Simulation summary

- NiRhAl4 (space group Cmmm): r²SCAN calculated density 5.514 g/cm3, average nearest-neighbour interatomic distance 2.571 Å, unit-cell parameter a 4.439 Å, b lattice parameter 8.219 Å, unit cell dimension c 4.449 Å, mean distance d_avg of the 14 nearest atoms from the Ni site 2.771 Å
- BaCu2O2 (space group I41/amd): rigid-ion Morse (force field) (remark: doubtful: it relaxed to a cell whose proportions differ from the given one's by over 8%) average volume per atom 16 Å³/atom [observed: volume 16.48 Å³/atom (diffraction)]
- CsCl-type AgLi: r²SCAN density of states within about 0.2 eV of the Fermi energy 0.284 states/eV per atom, Fermi velocity averaged over the Fermi surface 10.60 10⁵ m/s
- Zr2CrAu (space group P4/mmm): AM05 density of states within about 0.2 eV of the Fermi energy 0.991 states/eV per atom, Fermi velocity averaged over the Fermi surface 3.228 10⁵ m/s
- Nb3MoAl2C2 (space group P3m1): r²SCAN calculated density 6.612 g/cm3, average nearest-neighbour interatomic distance 2.325 Å, unit-cell parameter a 3.088 Å, unit cell dimension c 13.77 Å, mean distance d_avg of the 3 nearest atoms from the Mo site 2.117 Å
- MoVS2Se2 (space group P-6m2): r2SCAN+D3(BJ) unit-cell parameter a 3.242 Å, unit cell dimension c 12.48 Å, calculated density 5.394 g/cm3, average nearest-neighbour interatomic distance 2.443 Å
- Ta4C5 (space group I4/m): GGA-PBEsol density of states within about 0.2 eV of the Fermi energy 0.386 states/eV per atom
- NbRu2Ag (space group P4/mmm): GGA-PBEsol theoretical energy gap 0.0 eV
- Ba3Mg3In2Ga (space group P-62m), biaxial ε∥ = +2%, (11-20) plane: r²SCAN unit-cell parameter a 8.261 Å, unit cell dimension c 5.189 Å, calculated density 4.333 g/cm3, average nearest-neighbour interatomic distance 3.252 Å, shortest Ba–neighbor distance in the first coordination shell 3.421 Å, distance from barium to the furthest atom in its first coordination sphere 4.325 Å
- AgCrP2S6 (space group P2/c), +2.4% uniaxial strain along [001]: r2SCAN+rVV10 (remark: not the ground state; doubtful) me* 1.53 m_0
- Ta2SiSeTe (space group P3m1), +2% uniaxial deformation along [1-100]: HSE06+D3(BJ) theoretical energy gap 0.0 eV
- Hg4SSe2Te (space group P-4m2): r²SCAN average volume per atom 30 Å³/atom
- Mg3Be2Se3Te2 (space group R3m), P = 4 GPa: GGA-PBEsol average volume per atom 19 Å³/atom
- CoCuO3 (space group C2/m): GGA-PBEsol average volume per atom 9 Å³/atom
- Pd2Pt4Ge3 (space group Amm2), +2% uniaxial strain along [010], other dimensions held: PET-OMat-S (machine-learned potential) strain energy 4.034 meV per atom, uniaxial stress σ (positive in tension) 3.996 GPa
- BaGeBi2 (space group Cmcm): LDA ΔHf -0.5 eV atom⁻¹
- ReMoSe4 (space group Cmm2): r2SCAN+rVV10 average volume per atom 21 Å³/atom
- Sr3ZrTi2O9 (space group P-3m1), in the Ba3ZrTi2O9 lattice: GGA-PBEsol me* 0.61 m_0
- Ca6W2N6O (space group R-3): r²SCAN average volume per atom 16 Å³/atom
- NiAg6 (space group I4/mmm): HSE density of states within about 0.2 eV of the Fermi energy 0.263 states/eV per atom
- SrH2F4 (space group Fddd): r²SCAN me* 0.56 m_0
- Al8PAs3Sb4 (space group C2), -0.75% uniaxial deformation along [010]: GGA-PBEsol directionally averaged hole effective mass (harmonic mean) 0.229 m_0
- W4Ta3Mo9 (space group Pm-3m), biaxial ε∥ = +1.6%, (110) plane: r²SCAN density of states within about 0.4 eV of the Fermi energy 0.435 states/eV per atom, strain energy 9.895 meV per atom, mean in-plane normal stress in the tension-positive convention 6.538 GPa
- Ge4Si7C (space group P3m1), +1.5% biaxial strain in the (0001) plane, other dimensions held: GGA-PBEsol theoretical energy gap 0.0 eV